{"formula": "ThHf2N3", "sg": "P-3m1", "xc": "DFT-r2SCAN", "shear modulus [GPa]": 164, "E [GPa]": 398}
{"formula": "RbMo3Te3", "sg": "P63/m", "case": "(10-10) surface plane", "xc": "RPBE", "remark": "relaxed again to a volume 10% larger than its try's", "hydrogen adsorption energy calculated with the RPBE functional [eV]": 0.91, "RPBE Ead(OH) [eV]": 0.078, "DFT-RPBE adsorption energy of atomic hydrogen minus that of OH [eV]": 0.83}
{"formula": "InSn2S4", "sg": "P21/m", "xc": "r2SCAN+rVV10, with faces that a learned potential relaxed and DFT didn't", "energy of formation of a 5 nm nanocrystal based on surface slabs optimised with an ML potential instead of DFT [eV/atom]": -0.491}
{"formula": "BiTh2N2", "sg": "I4/mmm", "experiment": "volume 22.62 Å³/atom (diffraction)", "xc": "DFT-r2SCAN", "V/N [Å3/atom]": 23.5}
{"formula": "BiGa7Rh8F48", "sg": "R-3", "xc": "r2SCAN0", "theoretical Eg [eV]": 4.91}
{"formula": "FeIr2", "sg": "Immm", "xc": "DFT-r2SCAN", "maximum local magnetic moment [μ_B]": 3.00, "μ0M [T]": 0.74, "abs(P(EF)) [%]": 15, "FM stabilisation energy against the most favourable competing order [meV per magnetic atom]": 45}
{"formula": "ScTi3N", "sg": "Pmn21", "xc": "DFT-r2SCAN", "net magnetic moment μ [Bohr magnetons per atom]": 0.00}
{"formula": "Nb4CoGe", "sg": "P4/mcc", "xc": "RPBE", "hydrogen adsorption energy calculated with the RPBE functional [eV]": -0.94}
{"formula": "alpha-GaPO4", "sg": "P3121", "case": "(01-12) surface", "xc": "r2SCAN+rVV10", "electron affinity at the semilocal level [eV]": 3.06, "semilocal IP [eV]": 8.46}
{"formula": "Na3Mg4Sn4", "sg": "Immm", "xc": "r2SCAN+rVV10", "net magnetic moment μ [Bohr magnetons per atom]": 0.00}
{"formula": "Ba2O(OH)2", "sg": "C2/m", "xc": "DFT-r2SCAN", "elongation of the crystal's equilibrium form": 1.04, "flatness of the equilibrium crystal habit": 1.2, "percentage of total facet area from the dominant form in the equilibrium morphology [%]": 28, "area-weighted mean surface energy from the Wulff construction [J/m²]": 0.42, "formation energy ΔEf for a 5 nm crystallite [eV/atom]": -2.101, "sphericity of the equilibrium crystal shape": 0.91}
{"formula": "Bi4P3Te", "sg": "Pm", "xc": "r2SCAN+rVV10", "net magnetic moment μ [Bohr magnetons per atom]": 0.00}
{"formula": "ordered In0.5Al0.5Sb", "sg": "P-4m2", "case": "(112) surface plane", "xc": "r2SCAN+rVV10", "surface energy per unit area [J/m²]": 0.64}
{"formula": "karrooite (MgTi2O5)", "sg": "Cmcm", "xc": "the study of doping limits (r2SCAN, against HSE06's band edges)", "n-type Fermi-level limit below EC [eV]": 0.02, "p-type pinning level E_pin − E_VBM [eV]": 2.40}
{"formula": "tetragonal SiS2", "case": "neutral Si-site vacancy (V_Si), μ_Si at the Si-rich limit", "xc": "r2SCAN+rVV10", "ΔEf [eV]": 4.81}
{"formula": "YMn2Ge2", "sg": "I4/mmm", "case": "(001) surface", "xc": "RPBE", "hydrogen adsorption energy calculated with the RPBE functional [eV]": -0.29, "sulfur adsorption energy calculated with the RPBE functional [eV]": -2.06, "DFT-RPBE ΔΔE_ads(H − S) [eV]": 1.78}
{"formula": "ZnVB4C16N16", "sg": "P-3m1", "xc": "r2SCAN+rVV10", "mass per unit volume [g/cm³]": 1.71, "ΔE vs. competing phases [meV per atom]": 552, "crystal binding energy relative to isolated atoms [eV/atom]": 5.95}
{"formula": "SrMg9Au2", "sg": "I41/amd", "xc": "DFT-r2SCAN", "V/N [Å3/atom]": 22.7}
{"formula": "In4Sb3Se", "sg": "I-42m", "case": "(112) surface plane", "xc": "r2SCAN+rVV10", "surface energy per unit area [J/m²]": 0.44}
{"formula": "AlGeSe3", "sg": "P-31m", "xc": "r2SCAN+D4", "mass per unit volume [g/cm³]": 4.73, "ΔE vs. competing phases [meV per atom]": 12}
{"formula": "Er2FeIr3", "sg": "P63/mmc", "case": "neutral Fe-site vacancy (V_Fe)", "xc": "DFT-r2SCAN", "remark": "4f moments left out", "change in net spin moment caused by a single vacancy [μ_B]": 3.51}
{"formula": "Ti4Ta2C5", "sg": "C2/m", "xc": "DFT-r2SCAN", "elongation of the crystal's equilibrium form": 1.01, "flatness of the equilibrium crystal habit": 1.003, "percentage of total facet area from the dominant form in the equilibrium morphology [%]": 65, "area-weighted mean surface energy from the Wulff construction [J/m²]": 2.15, "formation energy ΔEf for a 5 nm crystallite [eV/atom]": -0.735, "sphericity of the equilibrium crystal shape": 0.82}
{"formula": "ordered Mg0.8Zn0.2Se", "sg": "Cmc21", "xc": "r2SCAN+rVV10", "V/N [Å3/atom]": 25.3}
{"formula": "Ba3Si6O9N4", "sg": "P3", "case": "(10-10) surface plane", "xc": "DFT-r2SCAN", "surface energy per unit area [J/m²]": 1.36}
{"formula": "BaIrO5", "sg": "P-1", "xc": "DFT-r2SCAN", "maximum local magnetic moment [μ_B]": 0.24, "μ0M [T]": 0.00, "FM stabilisation energy against the most favourable competing order [meV per magnetic atom]": -30}
{"formula": "ScHf4TaGe4", "sg": "P4/m", "xc": "DFT-PBEsol", "mass per unit volume [g/cm³]": 11.32, "ΔE vs. competing phases [meV per atom]": 32, "DOS at the Fermi level [per eV per atom]": 0.90}
{"formula": "Ca3Al3SbSi2O14", "sg": "P321", "xc": "DFT-r2SCAN", "bulk modulus B0 [GPa]": 118}
{"formula": "Ga7Nb8BO32", "sg": "Cm", "xc": "r2SCANh", "V/N [Å3/atom]": 12.1}
{"formula": "Sc7GeS5", "sg": "Cmcm", "xc": "DFT-HSE06", "theoretical Eg [eV]": 0.00}
{"formula": "Ba16HgMn7I48", "sg": "P-1", "xc": "r2SCAN+U+rVV10", "mass per unit volume [g/cm³]": 5.11, "ΔE vs. competing phases [meV per atom]": 5}
{"formula": "YBiTe3", "sg": "R3m", "experiment": "YBiTe3 (Bi2Te2S type, R-3m): density 6.7 g/cm³ (X-ray density)", "xc": "r2SCAN+rVV10", "mass per unit volume [g/cm³]": 6.52, "ΔE vs. competing phases [meV per atom]": 26, "crystal binding energy relative to isolated atoms [eV/atom]": 3.81}
{"formula": "SrCa2O3", "sg": "P-3m1", "case": "(10-12) surface plane", "xc": "DFT-r2SCAN", "electron affinity at the semilocal level [eV]": 0.20, "semilocal IP [eV]": 4.16}